Calculated properties

DFT-r2SCAN gives SnV2O6 (C2/c) a formation energy of -2.27 eV per atom. vdW-DF-C09 predicts that Fe5Si (P-62m) (on the lattice of Ni5Si) has a density of states within about 0.2 eV of the Fermi level of 1.137 states/eV per atom, a spin polarisation near the Fermi level of 18.42 % and a largest spin moment on one atom of 0.951 μB. DFT-PBEsol predicts that TiVO4 (Pmc21) (-0.75% biaxial strain in the (001) plane) has a magnetic moment of 0.17 μB per atom. DFT-r2SCAN gives In6GaAs2Sb5 (R3m) a lattice constant a of 4.511 Å, a lattice constant c of 77.39 Å, a density of 5.542 g/cm³ and a mean distance to the nearest neighbour of 2.723 Å. DFT-HSE06 gives HfSiO4 (I41/amd) a calculated smallest direct gap of 7.643 eV and a hole mass (harmonic mean over directions) of 2.280 m_e. r2SCAN+D3(BJ)-ATM predicts that C5H5BO4 (P21/c) (biaxial ε∥ = -1.2%, (001) plane) has an electron effective mass of 5.11 electron masses. r2SCAN-L predicts that Ta2Ga3 (P-1) has a density of states within about 0.2 eV of the Fermi level of 0.402 states/eV per atom. DFT-HSE06 gives CsRbMgI4 (Cmmm) a calculated band gap of 3.57 eV. DFT-HSE06 predicts that K2SiBr6 (I4/m) has an electron effective mass of 0.50 electron masses. DFT-PBEsol predicts that Pb2CaB2Se6 (C2/m) has a volume of 25.4 Å³ per atom. DFT-PBEsol gives MgSnS2 (P4/nmm) a volume of 21.3 Å³ per atom. TM gives Mn4GaC2As (P-6m2) (spin-restricted) (remark: doubtful: the cell isn't fully relaxed) a density of states within about 0.2 eV of the Fermi level of 1.076 states/eV per atom. DFT-PBEsol predicts that SrYMg4Pt2 (Amm2) has a density of states within about 0.2 eV of the Fermi level of 0.573 states/eV per atom. DFT-r2SCAN gives ordered Mg0.5Cd0.5S0.75Te0.25 (R3m) a lowest optical phonon at the zone centre (negative if imaginary) of 33.55 cm⁻¹. DFT-HSE06 predicts that Ir4AgCu (Amm2) (uniaxial strain ε = +1.2% along [010]) has a volume of 14.3 Å³ per atom. DFT-r2SCAN gives HfMn3Ga8 (P3m1) (at 3 GPa) a change in volume of -3.316 %. DFT (LDA) gives TaNbPd (P4/nmm) (biaxial ε∥ = -3%, (001) plane) a density of states within about 0.2 eV of the Fermi level of 0.718 states/eV per atom. DFT-HSE06 gives NaLi2Rh3O6 (R-3) a formation energy of -1.30 eV per atom. DFT-PBEsol predicts that Na5H4F (R-3m) (biaxial ε∥ = -0.5%, (0001) plane) has a volume of 13.3 Å³ per atom. r2SCAN+D3(BJ) predicts that NbV2Se4Te2 (P3m1) (spin-restricted) has a density of states within about 0.2 eV of the Fermi level of 1.280 states/eV per atom. DFT-PBEsol gives B2Se3 (P3121) a hole mass (harmonic mean over directions) of 1.474 m_e. DFT-HSE06 predicts that SrPdIn (Pnma) has a density of states within about 0.4 eV of the Fermi level of 0.428 states/eV per atom. DFT-r2SCAN predicts that B5SbAs4 (R3m) has a calculated smallest direct gap of 1.892 eV. DFT-HSE06 predicts that Bi-IV (Cmce) (uniaxial strain ε = -1% along [010]) has a volume of 31.4 Å³ per atom. Measurements on unstrained Bi (R-3m) find a volume of 35.38 Å³/atom (diffraction).